First-principles data

PET-OMAD-S (machine-learned potential) run on Pb3Si5 (space group Amm2) finished: E_f = 0.36 eV per atom
DFT-PBE run on GaSe, sheet, on the lattice of GaTe finished: ionisation energy = 5.57 eV
PET-OMAD-S (machine-learned potential) run on Ge₅Si (space group P3̄m1), -1% equibiaxial strain in (0001) finished: V/N = 21.9 A^3/atom
revTPSS run on SnHfSe₄ (space group Cmmm) (remark: doubtful: it includes the strain energy of another functional's geometry) finished: E_f = -0.72 eV per atom
CHGNet 0.3.0 (machine-learned potential) run on Ni4SiGe3 (space group Pm), +1.6% biaxial strain in the (010) plane finished: strain energy = 1.572 meV/atom, average in-plane stress (σ_xx + σ_yy)/2 (tensile > 0) = 1.257 GPa
PBEsol+SOC run on ThSn (space group Pm3̄m) finished: near-Fermi-level density of states (DOS, window half-width ≈ 0.2 eV) = 1.515 states/eV per atom, avg. Fermi velocity v_F = 3.109 10⁵ m/s
HSE06@PBE run on Bi₂SSeTe, two-dimensional structure (remark: doubtful) finished: ionisation energy = 6.63 eV
MEAM (force field) run on rock-salt NbC (space group Fm-3m) finished: V/N = 11.9 A^3/atom [measured: volume = 11.16 Å³/atom (diffraction)]
PBE+D3(BJ) run on ordered In₀.₅Ga₀.₅S (space group P6̄m2), +2% equibiaxial strain in (0001) finished: calculated E_g^dir = 0.663 eV
PET-OMAD-S (machine-learned potential) run on LiAg2 (space group P-3m1) finished: compression modulus = 68 GPa
PBE+D3(BJ) run on LiGaC (space group P63/mmc) finished: m_h* (harmonic average over directions) = 0.331 m_0
MACE-MPA-0 (machine-learned potential) run on ZrW4C5 (space group P-6m2) finished: compression modulus = 405 GPa